First-principles data

HfSiO4 in F-43m, No. 216, (110) slab, 11.7 Å film / HSE06 / computed band gap 1.9 eV [lab value: bulk HfSiO4 (amorphous): band gap 6.0 eV]
Al2GaP2As in P3m1, (11-20) surface, 7.8 Å film / PBEsol / computed band gap 1.1 eV
3R-MoSe2 in R3m, No. 160 / r2SCAN+D3(BJ) / computed band gap 1.0 eV [lab value: MoSe2 (3-layer polytype, R3m): optical gap 1.4 eV (nanostructure, 2 layers, 4 K, photoluminescence)]
SiO2, (001) film, about 9 Å thick, with S for the outermost O / LDA / computed band gap 2.8 eV
open-framework Si (Si24), (001) slab, 6.3 Å film, hydrogen-capped / r²SCAN / computed band gap 0.9 eV [lab value: bulk Si (Si24, orthorhombic, Cmcm): band gap 1.3 eV (direct, approximate value)]
FeAsS in P21/c / PBEsol / computed band gap 0.8 eV [lab value: band gap 0.78 eV]
Cd3AlGaSnO8 in Cm, No. 8 / PBE0@PBE / computed band gap 2.8 eV
YInN2 in I41/amd, No. 141 / HSE06 / computed band gap 2.3 eV
ordered Sc0.5Al0.5N in Cm, No. 8 / PBEsol / computed band gap 2.6 eV
InSe in R3m, No. 160, freestanding sheet, 3 layers / optB88-vdW / computed band gap 0.6 eV [lab value: InSe (layered, R3m): optical gap 1.73 eV (few layers, 3 layers, 8 K, photoluminescence)]
MnCoAl2 in P4/mmm, No. 123, (110) slab, 5.9 Å film / PBEsol / computed band gap 0.0 eV
LaLuAl2O6 in Imm2, No. 44 / PBEsol / computed band gap 4.4 eV
SiS2 in P3221, No. 154 / r²SCAN / computed band gap 2.7 eV
MnFePdNi in P4mm / r²SCAN / computed band gap 0.0 eV
GaS in R-3m, No. 166 / LDA / computed band gap 1.2 eV [lab value: GaS (3-layer polytype, R-3m): band gap 2.55 eV (film, room-temperature photoluminescence)]
Ta2O5, (010) film, about 13 Å thick, with S for the outermost O / PBEsol / computed band gap 0.0 eV
ordered Ba0.5Ca0.5TiO3 in P4/mmm, No. 123 / PBE / computed band gap 1.9 eV
alpha-quartz GeO2 in P3221, (0001) surface, 7.7 Å film / HSE06 / computed band gap 4.2 eV [lab value: bulk GeO2 (hexagonal, quartz type, P3121): band gap 6.6 eV]
HfCuGe in I4/mmm / PBEsol / computed band gap 0.0 eV
ordered Na0.5Li0.5NbO3 in R3, No. 146 / optB88-vdW / computed band gap 3.2 eV
HfTa2Mo2WC6 in Pm / PBE / computed band gap 0.0 eV
Mo in Im-3m, (110) surface, 13.4 Å film / LDA / computed band gap 0.0 eV [lab value: bulk Mo (Im-3m): band gap 0 eV (a metal, no gap)]
As3N5 in Imm2 / HSE06@PBE / computed band gap 2.3 eV
thortveitite-type Mg2As2O7 in C2/m, (110) surface, 15.5 Å film / PBE / computed band gap 3.1 eV